Crystal  Symmetry  Case  lab value  Functional  Remark  Result
K3VO4  I-42m, no. 121  -  -  PBEsol  -  frequency of the lowest Γ-point optical mode (negative values denote imaginary frequencies) 67.37 1/cm; mean electronic dielectric constant ε∞ 2.617; mean long-wavelength refractive index 1.618; optical anisotropy Δn (ne − no) 0.000
AuAg4Sn  C2/m, no. 12  -  -  PBEsol  without LO-TO splitting  highest Γ-point phonon frequency 154 1/cm
Cu2HgSiS4  Pc  -  -  CAM-B3LYP  -  computed energy band gap 4.78 eV
Al4SnO8  C2/m, no. 12  -  -  LDA  -  CBM effective mass 0.41 mₑ
CuGaSn2O6  R3, no. 146  -  -  BEEF-vdW  -  atomic volume 12.0 Å³/atom
alpha-Ti  -  -  volume 17.66 Å³/atom (diffraction)  HSE06  -  atomic volume 17.2 Å³/atom
Zn3SiGe2P6  C2, no. 5  -  -  PBEsol  -  atomic volume 19.3 Å³/atom
CsMgAs  P4/nmm, no. 129  -  -  BEEF-vdW  -  heat of formation -0.66 eV/atom
Be4Te3O  P-43m, no. 215  -  -  r²SCAN  -  heat of formation -0.67 eV/atom
TiB  Pnma, no. 62  -  Debye temperature 662 K (calorimetric, traces of TiB2, low-temperature specific heat)  PBEsol  -  elastic-constant Debye temperature TD 978.5 K
CdMgS2  Pmn21  -1.2% uniaxial strain along [001]  -  r²SCAN  -  cell parameter a 4.101 Å; cell parameter along the b axis 8.194 Å; c 5.695 Å; density 3.485 g/cm3; mean distance to the closest neighbouring atom 2.470 Å; shortest S–neighbor distance in the first coordination shell 2.443 Å
Ti3Fe2In  P4/mmm, no. 123  -  -  HSE06  -  N(E) within ~0.4 eV of EF 0.410 states/eV per atom